Computed values

PET-OMat-S (machine-learned potential) run on hexagonal Ag₄LaTh (space group P6/mmm), 1 + 1 superlattice finished: modulus of rigidity (Hill average) = 22.09 GPa, Young's modulus (Voigt–Reuss–Hill average) = 59.48 GPa, c11 = 113.9 GPa, c12 = 70.14 GPa, c13 = 44.37 GPa, c33 = 69.40 GPa
LDA run on hexagonal tungsten disulfide (space group P6₃/mmc) finished: theoretical energy gap = 0.82 eV; vs measured: band gap = 1.4 eV (indirect, bulk)
LAK run on YRhAs (space group I41md) (remark: doubtful: it includes the strain energy of another functional's geometry) finished: E_f = -1.14 eV atom⁻¹
SCAN run on monoclinic AsNb₄P₃ (space group Cm) finished: electronic density of states near the Fermi level (within about 0.4 eV) = 0.247 states/eV per atom
PBE run on monoclinic Co₄Cu₃Ni (space group P2) finished: magnetic moment = 0.90 μB per atom
r2SCAN run on orthorhombic As₂Mo₂P₂TaW (space group Pmm2), 2 + 2 superlattice finished: mean As–neighbor distance (6 nearest neighbors) = 2.567 Å
PBEsol run on monoclinic AsBiLi₂Mg₂ (space group P2₁/m), 4 + 4 superlattice finished: volume = 19.9 Å³ per atom
PET-MAD-S 1.6 (machine-learned potential) run on orthorhombic AgBi₂Cs₄Li (space group Amm2), 2 + 2 superlattice finished: E_f = -0.49 eV atom⁻¹
PET-OMat-S (machine-learned potential) run on β-strontium disilicide finished: E_f = -0.37 eV atom⁻¹; vs measured: formation enthalpy = -120.9 kJ/mol (298 K, Knudsen effusion mass spectrometry and weight loss)
MS2 run on tetragonal Br₄ClCs₂ISn₂ (space group P4/mmm), 2 + 2 superlattice finished: directional harmonic mean hole mass ⟨1/mh*⟩⁻¹ = 0.070 m₀
PBEsol run on Nb2Re (space group Fmmm) finished: E_f = -0.14 eV atom⁻¹
r2SCAN run on tetragonal Al₂LaO₆Sc (space group P4/mmm), 1 + 1 superlattice finished: volume = 10.1 Å³ per atom
PBEsol run on tetragonal Fe₂NiPt (space group P4/mmm) finished: E_f = -0.16 eV atom⁻¹
r2SCAN run on WTe2, sheet, two layers, parallel, Te over W (remark: doubtful) finished: ionization potential (IP) = 4.82 eV
PBEsol run on orthorhombic MoTiV (space group Imma) finished: volume = 15.5 Å³ per atom
PBEsol run on rhombohedral InPSZn (space group R3m) finished: directional harmonic mean hole mass ⟨1/mh*⟩⁻¹ = 0.204 m₀
PET-OMAD-S+D3(BJ) (machine-learned potential) run on Sb2Se2Te, sheet finished: E_f = -0.05 eV atom⁻¹
r2SCAN+rVV10 run on bismuth selenide, sheet, two layers, turned 180°, Se over Se finished: ionization potential (IP) = 5.96 eV
LAK run on orthorhombic C₂N₂Nb₃Ta (space group Pmm2), 1 + 1 superlattice (remark: doubtful: it includes the strain energy of another functional's geometry) finished: E_f = -0.89 eV atom⁻¹
Stillinger-Weber (force field) run on orthorhombic CdHgS₂ (space group Pmn2₁) finished: volume = 25.0 Å³ per atom
SevenNet-l3i5+D3(BJ) (machine-learned potential) run on trigonal GaIn₂O₆Sc (space group P3̄m1), 2 + 2 superlattice finished: E_f = -2.17 eV atom⁻¹
LDA run on GeBi2Te4, sheet, two layers, turned 180°, Te over Bi (remark: doubtful) finished: EA = 4.39 eV
HSE06@PBE run on InSbSeTe2, sheet finished: theoretical energy gap = 1.05 eV
MACE-MPA-0 (machine-learned potential) run on orthorhombic CrMoNi₆ (space group Pmm2), 1 + 1 superlattice finished: volume = 11.6 Å³ per atom